DFT results

crystal & space group & system & experimental value & theory & remark & result \\
\hline
trigonal Al$_{6}$PAs$_{4}$Sb & P3m1, trigonal & - & - & DFT (PBEsol) & without LO-TO splitting & highest phonon wavenumber at q = 0 (without LO–TO splitting) 426 1/cm \\
tetragonal Hf$_{3}$ZrGe$_{4}$Sb$_{4}$ & I4mm, tetragonal & under an applied pressure of 3 GPa & - & DFT (r2SCAN) & - & lowest ω$_{opt}$(Γ) (< 0 if imaginary) 91.64 1/cm \\
orthorhombic HfZrTi$_{2}$Ta$_{4}$Ge$_{4}$ & Amm2, orthorhombic & - & - & optB88-vdW & - & calculated E$_{g}$ 0.00 eV \\
Ta2WVC4 & Pmm2 & - & - & DFT (PBEsol) & - & bulk modulus 325 GPa \\
Ba4O3 & P-43m & - & - & BEEF-vdW & - & enthalpy of formation -2.22 eV per atom \\
tetragonal BaRu$_{2}$C$_{2}$ & I4/mmm, tetragonal & lattice fixed to that of BaFe$_{2}$C$_{2}$ & - & AM05 & without LO-TO splitting & highest phonon wavenumber at q = 0 (without LO–TO splitting) 583 1/cm \\
trigonal thallium aluminum molybdate & P$\bar{3}$m1, trigonal & lattice fixed to that of CsAlMo$_{2}$O$_{8}$ & - & hybrid DFT (HSE06) & - & calculated E$_{g}$ 5.52 eV \\
hexagonal YFI$_{2}$ & P6$_{3}$/mmc, hexagonal & +1.5% biaxial strain parallel to (11$\bar{2}$0) & - & vdW-DF & - & calculated direct gap E$_{g}$,dir 2.673 eV \\
triclinic TeSe$_{3}$O & P1, triclinic & - & - & DFT (PBEsol) & - & Debye temperature derived from elastic moduli 177.1 K \\
trigonal CdZnSe$_{2}$ & P3m1, trigonal & - & CdZnSe2 (alloy, F-43m): band gap 2.1 eV (experimental value quoted from Adachi's 2009 compilation) & hybrid DFT (HSE06) & - & calculated E$_{g}$ 1.68 eV \\
isoferroplatinum (FePt$_{3}$) & - & -0.8% biaxial strain parallel to (001) & unstrained FePt3 (disordered fcc, Fm-3m): saturation moment per atom 1 μB (disordered by cold working, low temperature) & r2SCAN+rVV10 & not the ground state & net magnetization 1.18 μ_B/atom \\
tetragonal CuZnHgBSe$_{4}$ & I$\bar{4}$, tetragonal & lattice fixed to that of CuZnHgBS$_{4}$ & - & MACE-MPA-0 (machine-learned potential) & - & lowest ω$_{opt}$(Γ) (< 0 if imaginary) -31.67 1/cm \\
hexagonal molybdenum monophosphide & - & ε_[1$\bar{1}$00] = +1.6%, uniaxial & unstrained MoP (P-6m2): band gap 0 eV (a metal, no gap) & r2SCAN+SOC & - & calculated E$_{g}$ 0.00 eV \\
tetragonal Ca$_{3}$BN$_{3}$ & P4/mmm, tetragonal & - & - & DFT (r2SCAN) & without LO-TO splitting & highest phonon wavenumber at q = 0 (without LO–TO splitting) 1724 1/cm \\
Co2Al2Si & P-3m1 & -2% uniaxial strain along [0001] & - & DFT (r2SCAN) & - & lowest ω$_{opt}$(Γ) (< 0 if imaginary) 237.9 1/cm \\
orthorhombic Al$_{3}$Ni$_{2}$ & Immm, orthorhombic & - & - & hybrid DFT (HSE06) & doubtful: it relaxed to a cell whose proportions differ from the given one's by over 8% & calculated E$_{g}$ 0.00 eV \\